Simulation summary

Compound & Symmetry & System & Functional & Remark & Result & experiment \\
\hline
tetragonal intermetallic MnNi₃Al₂ & P4/mmm, tetragonal & - & PBEsol & - & energy of formation -0.44 eV per atom & - \\
3C-CSi & - & - & AM05 & - & mean electronic relative permittivity 7.048; long-wavelength refractive index (mean over directions) 2.655; birefringence (extraordinary less ordinary index) 0.000 & electronic permittivity = 6.52 (3C, 300 K), refractive index = 2.7 (3C, 300 K); CSi (α (4H or 6H)): size of the birefringence = 0.043 (single crystal, at 589 nm) \\
trigonal lead vanadium molybdenum selenide Pb₂VMo₂Se₁₀ & P3̄m1, trigonal & - & r²SCAN+rVV10 & doubtful: it includes the strain energy of another functional's geometry & energy of formation -0.28 eV per atom & - \\
monoclinic ClI₅K₂Na₄ & C2/m, monoclinic & - & HSE06 & - & calculated band gap 4.50 eV & - \\
tetragonal strontium lead oxide Sr₂PbO₄ & I4/mmm, tetragonal & - & revTPSS & - & mean electron mass 0.38 electron masses & - \\
rhombohedral intermetallic Mg₂In₃ & R3̄m, rhombohedral & - & PBEsol & without LO-TO splitting & top optical phonon 230 cm⁻¹ & - \\
cubic ordered RbMg₀.₅Cd₀.₅F₃ & Fm3̄m, cubic & +2% (001) biaxial strain & r²SCAN & - & energy relative to the unstrained cell 4.549 meV/atom; mean in-plane stress, positive in tension 2.683 GPa & - \\
tetragonal lead titanium oxide Pb₂TiO₄ & I4/mmm, tetragonal & - & AM05 & doubtful & mean electron mass 0.65 electron masses & - \\
HfNbMn2 & P4/mmm & - & PBEsol & - & density of states within about 0.2 eV of the Fermi level 0.800 states/eV per atom; mean Fermi velocity 3.661 10⁵ m/s; spin polarisation near the Fermi level -14.17 %; largest spin moment on one atom 0.261 μB & - \\
cubic K₂O₆PoZr & Fm3̄m, cubic & - & AM05 & - & energy of formation -1.81 eV per atom & - \\
monoclinic yttrium copper silver selenide Y₂CuAgSe₄ & Pm, monoclinic & +1.2% (001) biaxial strain & HSE06 & - & calculated smallest direct gap 2.356 eV & - \\
Sb4SSe5 & C2/m & -1.2% biaxial strain in the (001) plane & PBEsol & - & volume 27.0 Å³ per atom & - \\
BaPd4O8 & R-3m & on the lattice of BaNi4O8 & r²SCAN-L & doubtful: the cells may differ in a second way, such as a distortion that only some of them made, so their differences needn't come from the stated change & density of states within about 0.4 eV of the Fermi level 0.662 states/eV per atom & - \\
monoclinic NbSSe₅Sn₂ & Cm, monoclinic & - & rev-vdW-DF2 & - & energy of formation -0.51 eV per atom & - \\
monoclinic NbS₅Se₃Sn₃ & Cm, monoclinic & - & SevenNet-0 (machine-learned potential) & - & energy of formation -0.52 eV per atom & - \\
tetragonal Cl₄FIn₂Ti & P4/mmm, tetragonal & - & LDA & - & density of states within about 0.2 eV of the Fermi level 0.575 states/eV per atom; spin polarisation near the Fermi level 99.95 %; largest spin moment on one atom 0.911 μB & - \\
tetragonal intermetallic MnFeHfGa₂ & I4̄m2, tetragonal & fixed MnFeHfSi₂ cell & LDA & - & net moment 0.61 μB per atom & - \\
trigonal strontium niobium oxide SrNb₂O₆ & P3̄1m, trigonal & -0.8% (0001) biaxial strain & r²SCAN & - & energy relative to the unstrained cell 1.943 meV/atom; mean in-plane stress, positive in tension -2.519 GPa & - \\
AgF2 & Immm & - & vdW-DF-cx & - & density of states within about 0.2 eV of the Fermi level 0.838 states/eV per atom; mean Fermi velocity 1.475 10⁵ m/s & - \\
hexagonal AuO₂Sb & P6₃/mmc, hexagonal & - & PBEsol & - & energy of formation -0.63 eV per atom & - \\
trigonal CaCl₆NaSb & P312, trigonal & - & PBEsol & - & elastic constant C33 19.66 GPa; elastic constant C44 7.10 GPa; Poisson's ratio (Hill average) 0.323; longitudinal speed of sound in a polycrystal 3.265 km/s; transverse speed of sound in a polycrystal 1.670 km/s; elastic Debye temperature 184.2 K & - \\
cubic calcium nickel oxide CaNi₃O₄ & Pm3̄n, cubic & - & PBEsol & - & energy of formation -1.50 eV per atom & - \\
tetragonal intermetallic CoPt₄ & I4/mmm, tetragonal & -1.6% (001) biaxial strain & PBEsol & - & volume 14.0 Å³ per atom & - \\
trigonal BeGeNa₂Sb₂ & P3m1, trigonal & - & AK13 & - & mean electron mass 0.82 electron masses & - \\
orthorhombic HNaSe & Ama2, orthorhombic & - & optB88-vdW & - & highest zone-centre vibration of the computed cell 2212 cm⁻¹; energy relative to the P4/nmm structure -18.91 meV/atom & - \\
monoclinic scandium indium sulfide ScInS₃ & P2/m, monoclinic & - & SevenNet-0+D3(BJ) (machine-learned potential) & - & energy of formation -1.06 eV per atom & - \\
BaPbSn2O6 & Pmm2 & -4.5% biaxial strain in the (010) plane & HSE06@PBE & - & calculated band gap 3.16 eV & - \\
Mg4IrPtAl2 & P-6m2 & +2% biaxial strain in the (0001) plane & SCAN+rVV10 & doubtful & energy relative to the unstrained cell 9.690 meV/atom & - \\
tetragonal BGaP₂Si₄ & I4̄, tetragonal & - & HSE06 & - & calculated smallest direct gap 0.876 eV & - \\
Ni3Sn & P63/mmc & at 8 GPa & LAK & - & calculated band gap 0.00 eV & Ni3Sn (P63/mmc) at ambient pressure: band gap = 0 eV (a metal, no gap) \\
tetragonal hafnium tin oxide HfSnO₄ & P4̄m2, tetragonal & under 3 GPa & MS2 & - & mean electron mass 0.29 electron masses & - \\
triclinic ordered CdMnS₀.₅Se₁.₅ & P1, triclinic & - & GW (G0W0 from r²SCAN) & - & calculated band gap 2.25 eV & - \\